{"formula": "V3ZnN", "sg": "Cmcm", "xc": "DFT-r2SCAN", "volume per atom [Å³/atom]": 11.8}
{"formula": "Ni5RhTe12", "sg": "C2/m", "xc": "r²SCAN+rVV10", "volume per atom [Å³/atom]": 23.7}
{"formula": "NbW3Te6Se2", "sg": "Pmm2", "xc": "r²SCAN+rVV10", "volume per atom [Å³/atom]": 24.8}
{"formula": "Ti4Ta2C3Sb3", "sg": "C2/c", "xc": "DFT-r2SCAN", "volume per atom [Å³/atom]": 15.2}
{"formula": "Ti3Ru2", "sg": "P4/mmm", "xc": "DFT-r2SCAN", "volume per atom [Å³/atom]": 14.9}
{"formula": "YNb2Ni9", "sg": "R-3m", "xc": "DFT-r2SCAN", "volume per atom [Å³/atom]": 12.9}
{"formula": "GdCuSnSe2S", "sg": "Cmcm", "xc": "DFT-r2SCAN", "volume per atom [Å³/atom]": 23.0}
{"formula": "TlNiTc2O8", "sg": "C2/m", "xc": "r²SCAN+U", "volume per atom [Å³/atom]": 16.5}
{"formula": "C2H8N8O6Sr", "sg": "C2/c", "xc": "r²SCAN+rVV10", "volume per atom [Å³/atom]": 9.8}
{"formula": "RuSi", "sg": "P21/c", "xc": "DFT-r2SCAN", "volume per atom [Å³/atom]": 12.9}
{"formula": "Ba3Rh2Sn3", "sg": "Cmcm", "xc": "DFT-r2SCAN", "volume per atom [Å³/atom]": 30.2}
{"formula": "Ho5Rh3", "sg": "P63/mcm", "xc": "DFT-r2SCAN", "volume per atom [Å³/atom]": 22.5, "measured": "volume 22.50 Å³/atom (diffraction)"}
{"formula": "B3N3H3F3", "sg": "R-3c", "xc": "r²SCAN+rVV10", "volume per atom [Å³/atom]": 10.0}
{"formula": "Ta4Mo3", "sg": "C2/m", "xc": "DFT-r2SCAN", "volume per atom [Å³/atom]": 16.9}
{"formula": "SrBiCuS3", "sg": "Cmcm", "xc": "DFT-r2SCAN", "volume per atom [Å³/atom]": 22.7}
{"formula": "La2RhAu", "sg": "Amm2", "xc": "DFT-r2SCAN", "volume per atom [Å³/atom]": 25.7}